Simulation summary

We ran rVV10 on Ge4S2SeTe in Pm, No. 6 and found that its formation energy from the elements is -0.27 eV per atom. When WO3 (P21/c) is measured, the formation enthalpy is -201.45 kcal/mol (298 K, yellow form). When h-WO3 in P6/mmm, No. 191 is calculated with r2SCAN, the formation energy from the elements is -2.27 eV per atom. When LaNiZn in P-62m is calculated with PBE, the formation energy from the elements is -0.39 eV per atom. We ran rev-vdW-DF2 on ordered GeS0.5Se0.5 in P21/m, No. 11 and found that its formation energy from the elements is -0.31 eV per atom. When Y2Sc4AlGaN8 in Cmmm, No. 65 is calculated with PET-OMAD-S (machine-learned potential), the formation energy from the elements is -1.57 eV per atom. When NbMo in Cmmm, No. 65 is calculated with SevenNet-l3i5 (machine-learned potential), the formation energy from the elements is -0.09 eV per atom. We ran LDA on MgZnSi2O6 in I222, No. 23 (remark: doubtful: it includes the strain energy of another functional's geometry) and found that its formation energy from the elements is -2.84 eV per atom. We ran TPSS on Hf2Ta3C5 in R-3m, No. 166 (remark: doubtful: it includes the strain energy of another functional's geometry) and found that its formation energy from the elements is -0.91 eV per atom. When MgCdZn2S4 in R3m is calculated with r2SCAN (remark: doubtful: it includes the strain energy of another functional's geometry), the formation energy from the elements is -1.07 eV per atom. We ran PET-MAD-S 1.6 (machine-learned potential) on a sheet of TaNbW2S8 and found that its formation energy from the elements is -1.08 eV per atom. We ran PBE+D3(BJ) on TaMoSe4 in Pmmn, No. 59 and found that its formation energy from the elements is -0.73 eV per atom. We ran vdW-DF-cx on zinc blende Si0.5Ge0.5 and found that its formation energy from the elements is 0.03 eV per atom. When ZrSSe in Cm is calculated with r2SCAN (remark: doubtful: it includes the strain energy of another functional's geometry), the formation energy from the elements is -1.69 eV per atom. We ran PBE+D3(BJ) on Sn2GeSe6 in C2/m, No. 12 and found that its formation energy from the elements is -0.29 eV per atom. When Cd3Se2Te in P63mc, No. 186 is calculated with PET-MAD-S 1.6 (machine-learned potential), the formation energy from the elements is -0.69 eV per atom. We ran PBEsol on Sn3SiGe2O12 in P2, No. 3 (remark: doubtful: it includes the strain energy of another functional's geometry) and found that its formation energy from the elements is -1.56 eV per atom. When AlB5O in C2/m, No. 12 is calculated with SCAN (remark: doubtful: it includes the strain energy of another functional's geometry), the formation energy from the elements is -0.58 eV per atom. In experiments on NaNO2 (Imm2), the formation enthalpy is -359 kJ/mol (rhombic, 298 K). When NaNO2 in Imm2, No. 44 is calculated with BLYP (remark: doubtful: it includes the strain energy of another functional's geometry), the formation energy from the elements is -0.95 eV per atom. When CaGaAl2As in P3m1, No. 156 is calculated with PET-OMat-S (machine-learned potential), the formation energy from the elements is -0.40 eV per atom. Experimentally, Ta3N5 (Cmcm) has a formation enthalpy of -849.8 kJ/mol (powder, high-temperature oxide melt drop solution calorimetry). When orthorhombic Ta3N5 is calculated with BLYP (remark: doubtful: it includes the strain energy of another functional's geometry), the formation energy from the elements is -1.09 eV per atom. We ran PBEsol on a sheet of Hf3ZrS2Se4Te2 and found that its formation energy from the elements is -1.25 eV per atom. We ran rSCAN on ordered MgI1.25Br0.75 in Cm, No. 8 (remark: doubtful: it includes the strain energy of another functional's geometry) and found that its formation energy from the elements is -1.53 eV per atom. As measured, BiTeCl (P63mc) has a formation enthalpy of -165 kJ/mol (give or take 0.023, at 298 K, from vapour pressures). When BiTeCl in P63mc, No. 186 is calculated with r²SCAN+rVV10, the formation energy from the elements is -0.70 eV per atom. When a sheet of In3AlGa2S6 is calculated with PBE+D3 (remark: doubtful: it includes the strain energy of another functional's geometry), the formation energy from the elements is -0.64 eV per atom.